{"formula": "InAl2N3", "sg": "Cmc21", "case": "+1.5% uniaxial strain along [001]", "xc": "r2SCAN meta-GGA", "average volume per atom [A^3/atom]": 12.0}
{"formula": "bismuth scandium telluride BiScTe3", "case": "freestanding sheet", "xc": "DFT (PBE)", "computed direct gap Eg,dir [eV]": 1.388}
{"formula": "trigonal mercury zinc telluride HgZn3Te4", "sg": "No. 156", "xc": "DFT (PBEsol)", "average volume per atom [A^3/atom]": 29.4}
{"formula": "tetragonal hafnium titanate (HfTiO4)", "sg": "No. 115", "case": "20 GPa", "xc": "PBE0", "computed direct gap Eg,dir [eV]": 4.784}
{"formula": "EuGe2-type CaSi2", "sg": "P-3m1", "xc": "r2SCAN meta-GGA", "heat of formation [eV per atom]": -0.41, "measured": "CaSi2 (6-layer polytype, R-3m): formation enthalpy = -113.4 kJ/mol (powder, 298 K, Knudsen effusion mass spectrometry and microbalance)"}
{"formula": "tetragonal scandium aluminum nitride ScAlN2", "sg": "No. 115", "xc": "DFT (PBEsol)", "computed direct gap Eg,dir [eV]": 2.845}
{"formula": "monoclinic CdMnSeTe", "sg": "No. 8", "xc": "SevenNet-l3i5 (machine-learned potential)", "heat of formation [eV per atom]": -0.40}
{"formula": "monoclinic sodium ferrite (NaFeO2)", "sg": "No. 12", "xc": "DFT (PBE)", "maximum local spin moment [μ_B]": 3.724, "measured": "NaFeO2 (β, Pna21): ordered moment = 4.2 μB (for Fe, 290 K)"}
{"formula": "monoclinic calcium magnesium chloride CaMgCl4", "sg": "No. 12", "case": "uniaxially strained by +2% along [010]", "xc": "PBE+D3(BJ)", "average volume per atom [A^3/atom]": 25.1}
{"formula": "rhombohedral ruthenium nickel silicide RuNi3Si4", "sg": "No. 146", "xc": "DFT (PBEsol)", "ρ [g/cm³]": 7.023, "mean NN distance [angstrom]": 2.359, "a-axis length [angstrom]": 6.356, "c [angstrom]": 7.898, "average Ru-site bond length (7 nearest neighbors) [angstrom]": 2.442}
{"formula": "Heusler Ni2MnSb", "sg": "No. 225", "xc": "DFT (PBEsol)", "ρ [g/cm³]": 9.185, "mean NN distance [angstrom]": 2.585, "a-axis length [angstrom]": 5.969, "average Sb-site bond length (8 nearest neighbors) [angstrom]": 2.585, "measured": "a = 6.001 Å"}
{"formula": "HfNb2N3", "sg": "Immm", "xc": "SevenNet-0 (machine-learned potential)", "lowest optical-branch frequency at the BZ center (negative for an imaginary mode) [cm^-1]": -123.3}
{"formula": "tetragonal barium titanium tin oxide BaTi2SnO6", "sg": "No. 123", "xc": "MACE-MPA-0 (machine-learned potential)", "remark": "without LO-TO splitting", "highest-frequency Γ mode without LO–TO splitting [cm^-1]": 648}
{"formula": "Mo2S3Se", "case": "freestanding sheet", "xc": "DFT (PBE)", "remark": "doubtful", "ionization potential [eV]": 5.33}
{"formula": "monoclinic intermetallic Cs3Bi2", "sg": "No. 15", "case": "uniaxially strained by +0.5% along [100]", "xc": "DFT (PBEsol)", "average volume per atom [A^3/atom]": 49.7, "measured": "unstrained Cs3Bi2 (C2/c): volume = 50.91 Å³/atom (293 K, diffraction)"}
{"formula": "trigonal ZnGe2HfO5", "sg": "No. 156", "xc": "rVV10", "computed direct gap Eg,dir [eV]": 0.242}